First-principles data

When ordered In0.5Ga0.5N (space group R-3m, rhombohedral) is calculated with WC, the theoretical E_g is 0.48 eV. As measured, In0.5Ga0.5N (alloy, wurtzite, P63mc) has a band gap of 1.75 eV (film, 295 K, optical absorption).
We ran LDA on the (100) surface of PdPt (space group P4/nmm) (5.5 Å film) and found that its theoretical E_g is 0.00 eV.